DFT results

## calcite-type vanadium borate
HSE06 hybrid DFT results
mean atomic volume: 9 Å3/atom
measured: volume = 8.64 Å³/atom (diffraction)

## Hg2CdS3 (space group Cc)
r2SCAN+rVV10 results
mean atomic volume: 25 Å3/atom

## BiInSeS2 (space group Pnma)
HSE06 hybrid DFT results
mean atomic volume: 26 Å3/atom

## La2IrPd3Ge4 (space group P-4m2)
r2SCAN meta-GGA results
mean atomic volume: 19 Å3/atom

## Rh<sub>2</sub>VTe<sub>2</sub> (space group Pnma)
r2SCAN+rVV10 results
mean atomic volume: 20 Å3/atom

## LaMo<sub>2</sub>O<sub>6</sub> (space group P-31m)
r2SCAN meta-GGA results
mean atomic volume: 14 Å3/atom

## Tl2CdGeTe4 (space group I-42m)
r2SCAN meta-GGA results
mean atomic volume: 33 Å3/atom
measured: volume = 31.08 Å³/atom (175 K, diffraction)

## Zr<sub>3</sub>AlC (space group Cmcm)
r2SCAN meta-GGA results
mean atomic volume: 18 Å3/atom

## copper zinc silicon selenide (space group Pmn2<sub>1</sub>)
GGA-PBEsol results
mean atomic volume: 21 Å3/atom

## Zn16Si16As16P15N (space group C2)
r2SCANh results
mean atomic volume: 20 Å3/atom

## Sr<sub>3</sub>Ga<sub>2</sub>O<sub>6</sub> (space group I4/mmm)
HSEsol results
mean atomic volume: 13 Å3/atom

## Ta<sub>11</sub>GaSi<sub>24</sub> (space group C2)
r2SCAN meta-GGA results
mean atomic volume: 14 Å3/atom

## thortveitite-type magnesium pyroarsenate
r2SCAN meta-GGA results
mean atomic volume: 12 Å3/atom
measured: volume = 11.77 Å³/atom (diffraction)

## La<sub>3</sub>HgO<sub>2</sub> (space group P4mm)
r2SCAN meta-GGA results
mean atomic volume: 27 Å3/atom

## Y<sub>2</sub>Mo<sub>3</sub>Ge<sub>4</sub> (space group Pnma)
r2SCAN meta-GGA results
mean atomic volume: 18 Å3/atom

## Ba2V5O9 (space group P4/mmm)
GGA-PBEsol results
mean atomic volume: 11 Å3/atom

## Zr<sub>4</sub>C<sub>2</sub>O (space group C2/m)
r2SCAN meta-GGA results
mean atomic volume: 15 Å3/atom

## Ba2OSe (space group P4/nmm)
r2SCAN+rVV10 results
mean atomic volume: 29 Å3/atom

## W2CoB2 (space group Immm)
r2SCAN meta-GGA results
mean atomic volume: 10 Å3/atom
measured: volume = 10.26 Å³/atom (diffraction)

## pentamagnesium digallide (space group Ibam)
r2SCAN meta-GGA results
mean atomic volume: 20 Å3/atom
measured: volume = 20.68 Å³/atom (diffraction)

## TaNi2Se2S (space group P21/m)
r2SCAN+rVV10 results
mean atomic volume: 19 Å3/atom

## WMnP2 (space group P21/m)
r2SCAN meta-GGA results
mean atomic volume: 14 Å3/atom

## MnPd6Bi (space group P4/mmm)
r2SCAN+rVV10 results
mean atomic volume: 16 Å3/atom

## Sr6Ge2O (space group P21/c)
r2SCAN+rVV10 results
mean atomic volume: 31 Å3/atom

## LaCu9Zn2 (space group I41/amd)
r2SCAN meta-GGA results
mean atomic volume: 14 Å3/atom

## Sc<sub>2</sub>OsAl (space group P4/mmm)
r2SCAN+rVV10 results
mean atomic volume: 18 Å3/atom

## dicalcium manganate (space group Cmce)
r2SCAN+rVV10 results
mean atomic volume: 11 Å3/atom

## In<sub>2</sub>Ti<sub>2</sub>O<sub>7</sub> (space group Pnma)
r2SCAN meta-GGA results
mean atomic volume: 11 Å3/atom

## CaMg3GeN4 (space group Cm)
r2SCAN meta-GGA results
mean atomic volume: 13 Å3/atom

## PbMg<sub>7</sub>Ni<sub>16</sub>O<sub>32</sub> (space group C2)
r2SCAN+U results
mean atomic volume: 10 Å3/atom

## BiSc<sub>7</sub>S<sub>5</sub> (space group Cmcm)
r2SCAN+rVV10 results
mean atomic volume: 19 Å3/atom

## GeSi<sub>2</sub>O<sub>6</sub> (space group C2/c)
r2SCAN meta-GGA results
mean atomic volume: 14 Å3/atom